[r2SCAN] CrIrAl₂ (Fm-3m): average DOS within approximately ±0.4 eV of the Fermi level = 0.320 states/eV per atom, spin polarisation of the electronic states near the Fermi level = 45.37 %, largest atomic spin magnetic moment = 3.229 μ_B
[r2SCAN+rVV10] ordered MgGa₀.₅Al₁.₅O₄ (R3m), Vac_{Mg}× center (6-fold site), 56 atoms/cell: total spin magnetic moment of the cell = 2 μ_B, largest atomic spin magnetic moment = 0.467 μ_B
[HSEsol] Pd₄Si, (101) film, around 9 angstroms thick, outermost palladium swapped out for platinum: average DOS within approximately ±0.2 eV of the Fermi level = 0.305 states/eV per atom
[HSE06] WNi₆Ga (P4/mmm), Vac_{Ga}× center, 32-atom supercell, referenced to the pure elements (remark: doubtful: it includes the strain energy of another functional's geometry): formation energy E_f = 2.17 eV
[revM11] CsAg₃Se₂ (C2/m), Vac_{Se}× center (site 2 of 2), 36 atoms/cell: calculated widest gap in the density of states around EF = 6.134 eV, calculated gap between the highest occupied and lowest unoccupied levels = 6.134 eV
[vdW-DF-cx] ordered In₀.₇₅Ga₀.₂₅Te₀.₅Se₀.₅, sheet (remark: doubtful): ionization potential (IP) = 5.72 eV
[PBEsol] NbZrTi2As2 (Cmcm): polycrystalline transverse sound velocity = 3.195 km s⁻¹, Debye temperature from elastic constants = 417.4 K
[HSE06] MgHg2Te3 (Imm2), (010) surface, 20.6 Å film: calculated band gap = 1.33 eV
[r2SCAN] ZnCdTaN₃ (C2/m) (remark: doubtful): harmonic average of the effective mass of holes over crystal directions = 0.605 m0
[r2SCAN] enargite Cu₃AsS₄, Mo_{As} center, site fraction 1/4: lattice parameter along the a axis = 7.392 Å, unit cell dimension b = 6.408 Å, cell parameter along the c axis = 6.146 Å, ⟨d⟩ from the doped site to its 4 NNs = 2.254 Å, atomic volume change ΔΩ/Ω0 = 0.568 %
[PBEsol] IrSnTe₄ (C2/m): volume per atom = 27.1 Å^3/atom
[PET-OMat-S (machine-learned potential)] Cs₆Na₃Ir₃O₂Cl₁₆ (P1), close dopant pair: energy of the pair relative to the two isolated defects = -0.294 eV
[HSE06] RaBiO2I (C2/c), N substituting for O, 1 in 12: lattice parameter along the a axis = 6.235 Å, unit cell dimension b = 14.80 Å, cell parameter along the c axis = 5.889 Å, ⟨d⟩ from the doped site to its 2 NNs = 2.249 Å, atomic volume change ΔΩ/Ω0 = 0.456 %
[HSE06] Mg3HgS4 (Cmmm): calculated widest gap in the density of states around EF = 1.129 eV, calculated gap between the highest occupied and lowest unoccupied levels = 1.129 eV
[r2SCAN] GaAl6Sb7 (R3m), neutral Sb vacancy (site 2 of 7), 42-atom cell: total spin magnetic moment of the cell = 1 μ_B, largest atomic spin magnetic moment = 0.148 μ_B
[PBEsol] Rb₂MnBr₄ (I4/mmm), Sr_{Rb} center, site fraction 1/8: substitutional energy = 0.08 eV
[r2SCAN+SOC] rubidium(001) slab (I4/mmm), 10.7 Å thin film: workfunction = 2.11 eV; vs lab value: Rb (bcc, Im-3m): work function = 2.16 eV (polycrystal, photoelectric)
[PBEsol] Ca2RuSi2 (C2/m), (010) surface, 4.3 Å film: workfunction = 2.52 eV
[HSE06] 8H-zinc sulphide, Ti_{Zn} center (site 4 of 4), site fraction 1/24: lattice parameter along the a axis = 3.846 Å, cell parameter along the c axis = 25.14 Å, ⟨d⟩ from the doped site to its 4 NNs = 2.456 Å, atomic volume change ΔΩ/Ω0 = 0.827 %
[PBEsol] Ba2SiO4 (P21/m): volume per atom = 17.3 Å^3/atom; vs lab value: Ba2SiO4 (Pnma): volume = 15.84 Å³/atom (diffraction)
[HSE06] ordered Ga₀.₄Al₀.₆N (R3m), Vac_{N}× center (site 3 of 5), 40 atoms/cell: calculated gap between the highest occupied and lowest unoccupied levels = 0.000 eV
[HSEsol] SrMg₅In₂ (Immm): average DOS within approximately ±0.2 eV of the Fermi level = 0.340 states/eV per atom
[MACE-MPA-0 (machine-learned potential)] Ca₅Al₄ (C2/m), Vac_{Ca}× center (7-fold site), Al-rich environment, 36 atoms per supercell: formation energy E_f = 1.91 eV
[PBEsol] low quartz (silica), Na_{Si} center, Na doping level: 16.7% (remark: doubtful: the cell's symmetry or starting geometry may have kept it from a lower structure): total spin magnetic moment of the cell = 3 μ_B, largest atomic spin magnetic moment = 0.606 μ_B